compound  space group  system  experiment  theory  remark  result
HfNiSi  F-43m  +3% biaxial strain in the (001) plane  -  PBE  -  average electron effective mass 0.84 m_0
BaMnSb2  I-4m2  at a pressure of 8 GPa  BaMnSb2 (I4/mmm): ordered moment 3.95 μB (for Mn, at 4 K, by neutron diffraction, on a single crystal)  rev-vdW-DF2+U  -  largest local spin magnetic moment μ_spin 4.279 Bohr magnetons
GaAlN2  P3m1  at 0.5 GPa  Al0.5Ga0.5N (alloy, P63mc): electronic permittivity 4.4 (film, in the basal plane, infrared ellipsometry)  PBE  -  frequency of the lowest Γ-point optical mode (negative values denote imaginary frequencies) 182.6 1/cm; ⟨ε∞⟩ 5.149
Ti2RuCu  P4/mmm  -  -  PBEsol  -  formation energy -0.4 eV/atom
Al2PAs  R3m  +1% biaxial strain in the (0001) plane  -  GW (G₀W₀@PBE)  -  calculated energy band gap 2.1 eV
LaLuSi2O7  C2  -  -  MACE-MPA-0+D3(BJ) (machine-learned potential)  -  V/N 13 Å³ per atom
SnSb  P4/mmm  +1.5% uniaxial strain along [110]  unstrained SnSb (phase not stated): density 6.94 g/cm³  PBE  -  cell length a 3.090 angstrom; lattice parameter c 6.226 angstrom; theoretical density 6.721 g/cm³; mean nearest-neighbor separation 3.090 angstrom; minimum distance from Sb to its nearest neighbors 3.090 angstrom; longest Sb bond length in the first coordination shell 3.113 angstrom
ZrSi2-type hafnium digermanide  -  (001) biaxial strain, ε = -1%  -  r2SCAN  -  density of states within about 0.2 eV of the Fermi energy 0.256 states/eV per atom; strain energy per atom 2.640 meV/atom; half-trace of the in-plane stress tensor (compression negative) -2.323 GPa
ordered Hf0.5Ti0.5S2  Pc  -  -  PBE  -  formation energy -1.3 eV/atom
Li2TaNbO6  R3  +2% uniaxial strain along [0001]  -  PBEsol  -  average electron effective mass 1.23 m_0
D022 vanadium trialuminide  -  -  -  LDA  -  mean carrier speed at the Fermi energy 2.113 10⁵ m/s
Mg3Mn20B6  Fm-3m  -  -  PBE  -  net spin moment 0.7 μ_B/atom
BaCu2Se2  I4/mmm  -  -  PBE  -  C33 91.01 GPa; C44 13.16 GPa; Poisson's ratio from the Hill-averaged bulk and shear moduli 0.341; aggregate compressional wave velocity VP 3.580 km s⁻¹; S-wave velocity of the polycrystalline material 1.759 km s⁻¹; Debye temperature derived from elastic moduli 210.3 K
ordered In0.5Sc0.5N  Cm  -  -  PBEsol  -  V/N 15 Å³ per atom
ordered Sn0.375Si0.625  P-43m  -  -  PBE  without LO-TO splitting  highest Γ-point phonon frequency 413 1/cm
HfSn2SiO8  C2/m  -  -  PBE  -  formation energy -2.3 eV/atom
rock-salt titanium carbide  Fm-3m  -  bulk modulus 242 GPa (cubic, polycrystal, 293 K)  LDA  -  incompressibility 280 GPa
Cr3NbN4  P4/mmm  -  -  PBE  -  density of states within about 0.2 eV of the Fermi energy 0.563 states/eV per atom; spin polarisation in the vicinity of the Fermi level 40.15 %
kesterite CZTSe  I-4  -  a = 5.681 Å (tetragonal), density 5.67 g/cm³  PBE  -  cell length a 5.769 angstrom; lattice parameter c 11.53 angstrom; theoretical density 5.426 g/cm³; mean nearest-neighbor separation 2.468 angstrom; minimum distance from Cu to its nearest neighbors 2.436 angstrom; longest Cu bond length in the first coordination shell 2.442 angstrom
2H-CuGaO2  P63/mmc  -  -  r2SCAN  -  total (electronic + ionic) dielectric constant 10
Ge3Hf3N8  P-6  (0001) biaxial strain, ε = -1%  -  rev-vdW-DF2  -  calculated minimum vertical band gap 1.536 eV
Ga3P2As  I-4m2  -  -  r2SCAN  -  incompressibility 84 GPa
Hf2ZrWSi4  Pmmm  at 12 GPa  -  r2SCAN  -  density of states within about 0.2 eV of the Fermi energy 0.465 states/eV per atom
SrSiS3  R3m  -  -  rev-vdW-DF2  -  formation energy -0.7 eV/atom